Relaxed structures from a DFT study of Pb on C's site in C (Fd-3m)

They can include metastable forms and reference structures, such as a clean host or a free molecule. Learned potentials proposed many of the starting structures, and made any amorphous part.

A periodic cell (C127Pb, charge +2), relaxed in DD-RSH-CAM with forces of up to 0.13 eV/Å left:
128
Lattice="7.1195 -7.1195 0 7.1195 0 7.1195 0 -7.1195 7.1195" pbc="T T T"
C 4.851 -3.968 1.341
C 3.152 -2.259 1.337
C 6.413 -5.569 1.554
C 1.544 -0.669 1.565
C 3.989 -4.89 2.23
C 2.229 -3.127 2.23
C 7.593 -8.518 2.291
C 5.733 -6.66 2.275
C 6.68 -7.566 3.134
C 8.46 -5.798 3.131
C 3.108 -4.005 3.114
C 6.647 -3.98 3.14
C 4.892 -2.223 3.114
C 4.851 -5.779 3.152
C 1.331 -2.262 3.153
C 3.153 -0.446 3.152
C 7.568 -10.234 4.005
C 5.783 -8.456 4.01
C 9.349 -8.46 4.019
C 4.007 -6.676 4.001
C 7.565 -6.677 4.016
C 2.229 -4.889 3.991
C 5.779 -4.896 4.017
C 4.006 -3.115 4.005
C 6.676 -9.343 4.896
C 4.898 -7.564 4.896
C 8.455 -7.567 4.902
C 3.153 -5.783 4.858
C 6.675 -5.785 4.901
C 10.23 -5.786 4.896
C 1.33 -3.967 4.856
C 4.892 -4.006 4.896
C 8.454 -4.006 4.897
C 3.108 -2.225 4.895
C 6.647 -2.249 4.869
C 4.851 -0.45 4.857
C 7.593 -11.95 5.719
C 2.294 -6.643 5.721
C 5.783 -10.23 5.783
C 9.348 -10.222 5.779
C 4.011 -8.455 5.784
C 7.563 -8.453 5.787
C 11.108 -8.459 5.78
C 5.788 -6.676 5.786
C 9.34 -6.674 5.787
C 4.022 -4.89 5.78
C 7.564 -4.896 5.787
C 5.779 -3.126 5.786
C 1.543 -5.561 6.445
C 6.414 -0.66 6.455
C 6.681 -11.108 6.672
C 4.898 -9.343 6.675
C 8.455 -9.338 6.672
C 3.135 -7.561 6.677
C 6.676 -7.564 6.675
C 10.222 -7.566 6.673
C 4.904 -5.783 6.673
C 8.452 -5.785 6.676
C 11.984 -5.786 6.676
C 3.152 -3.971 6.672
C 6.675 -4.009 6.675
C 10.23 -4.005 6.676
C 4.851 -2.261 6.668
C 8.46 -2.238 6.688
C 9.412 -11.953 7.535
Pb 7.602 -13.793 7.564
C 5.733 -11.967 7.578
C 4.007 -10.238 7.562
C 7.565 -10.224 7.562
C 11.126 -10.23 7.567
C 2.293 -8.515 7.594
C 5.788 -8.453 7.563
C 9.34 -8.453 7.565
C 12.853 -8.501 7.551
C 4.02 -6.674 7.564
C 7.564 -6.674 7.564
C 11.108 -6.674 7.564
C 5.788 -4.896 7.566
C 9.34 -4.896 7.564
C 7.565 -3.124 7.567
C 8.46 -11.11 8.441
C 6.675 -9.339 8.454
C 10.23 -9.344 8.453
C 4.904 -7.566 8.456
C 8.452 -7.564 8.453
C 11.984 -7.563 8.453
C 3.135 -5.788 8.452
C 6.676 -5.785 8.454
C 10.222 -5.783 8.456
C 4.898 -4.005 8.454
C 8.455 -4.011 8.457
C 6.681 -2.241 8.457
C 11.131 -12.013 9.345
C 5.779 -10.223 9.343
C 9.346 -10.232 9.345
C 12.903 -10.238 9.346
C 4.022 -8.459 9.349
C 7.564 -8.453 9.342
C 11.116 -8.457 9.347
C 5.788 -6.673 9.343
C 9.34 -6.675 9.342
C 7.563 -4.896 9.342
C 9.414 -13.825 9.408
C 7.573 -11.994 9.367
C 10.234 -11.126 10.233
C 8.454 -9.342 10.232
C 12.014 -9.344 10.234
C 6.675 -7.564 10.228
C 10.23 -7.563 10.233
C 4.898 -5.785 10.233
C 8.455 -5.782 10.227
C 6.676 -4.005 10.233
C 11.126 -13.792 11.128
C 9.346 -12.013 11.127
C 12.902 -12.012 11.12
C 7.58 -10.234 11.124
C 11.123 -10.234 11.124
C 5.779 -8.453 11.112
C 9.346 -8.454 11.122
C 7.565 -6.671 11.113
C 12.014 -11.124 12.014
C 10.234 -9.342 12.016
C 8.46 -7.551 11.998
C 6.68 -5.783 11.995
C 12.852 -13.808 12.854
C 11.116 -12.011 12.901
C 9.346 -10.236 12.903
C 7.573 -8.474 12.882
